Compound, Space group, Case, Theory, Result, expt.
wurtzite MgTe, -, -, r2SCANh, computed band-gap energy 3.6 eV, "band gap 3.49 eV (β, wurtzite, direct)"
Gd2Al3Ge4, No. 64, -, DFT (r2SCAN), crystal density 6.52 g/cm³; signed distance to the hull of all other phases (positive above) 45 meV/atom; cohesion energy 4.28 eV atom⁻¹; DOS at EF 0.26 per eV per atom, -
ZnGaO(PO4), C2/m, -, DFT (r2SCAN), G-modulus 46 GPa; Young's modulus E 117 GPa, -
U3IrHg5, No. 189, -, DFT (PBE), crystal density 15.60 g/cm³; signed distance to the hull of all other phases (positive above) 112 meV/atom; cohesion energy 3.01 eV atom⁻¹; DOS at EF 1.45 per eV per atom, -
tetragonal CaSiO3 perovskite, No. 140, -, DFT (PBE), average volume per atom 9 Å^3/atom, CaSiO3 (P-1): volume 12.56 Å³/atom (diffraction)
Ra2BaWO6, No. 87, -, DFT (r2SCAN), average volume per atom 17 Å^3/atom, -
orthorhombic TiNiSi, Pnma, -, DFT (r2SCAN), average volume per atom 13 Å^3/atom, volume 13.19 Å³/atom (diffraction)
WRu2B, No. 12, -, DFT (r2SCAN), incompressibility 333 GPa, -
pyrochlore La2Ce2O7, -, -, DFT (r2SCAN), crystal density 6.36 g/cm³; signed distance to the hull of all other phases (positive above) 15 meV/atom; cohesion energy 6.93 eV atom⁻¹, -
TiReSi, No. 189, -, DFT (r2SCAN), incompressibility 238 GPa, -
La4Eu3Rh4Te5, R-3m, -, DFT (PBE), net magnetization 0.4 μB per atom, -
KCo3TeO8, R-3m, no spin, r2SCAN+U, crystal density 4.23 g/cm³, -
rutile HfO2, No. 136, -, r2SCAN+rVV10, average volume per atom 12 Å^3/atom, HfO2 (P21/c): volume 11.53 Å³/atom (diffraction)
α-PdCl2, -, -, optB86b-vdW, average volume per atom 23 Å^3/atom, volume 23.33 Å³/atom (diffraction)
NH2TeF5, No. 4, -, r2SCAN+D4, formation energy from the elements -1.5 eV atom⁻¹, -
V3Ir5, No. 38, -, DFT (PBE), net magnetization 0.0 μB per atom, -
Ba2AgNiO4, No. 65, -, DFT (r2SCAN), formation energy from the elements -1.8 eV atom⁻¹, -
CaRu2As2, No. 139, -, r2SCAN+rVV10, formation energy from the elements -0.7 eV atom⁻¹, -
Cs2AgSbCl6 double perovskite, Fm-3m, -, HSEsol, average volume per atom 30 Å^3/atom, "volume 30.32 Å³/atom (213 K, diffraction)"
Li5Fe3O8, No. 10, -, DFT (r2SCAN), crystal density 4.01 g/cm³; signed distance to the hull of all other phases (positive above) 18 meV/atom; cohesion energy 4.67 eV atom⁻¹, -
FeInO3, No. 160, -, r2SCAN+U+rVV10, net magnetization 0.0 μB per atom, -
MgZrIn2, No. 123, -, DFT (r2SCAN), formation energy from the elements -0.2 eV atom⁻¹, -
NaMgP, No. 129, -, DFT (r2SCAN), crystal density 2.04 g/cm³; signed distance to the hull of all other phases (positive above) -100 meV/atom; cohesion energy 2.82 eV atom⁻¹, -
Cr3NbO8, P21/c, -, r2SCAN+U, formation energy from the elements -2.4 eV atom⁻¹, -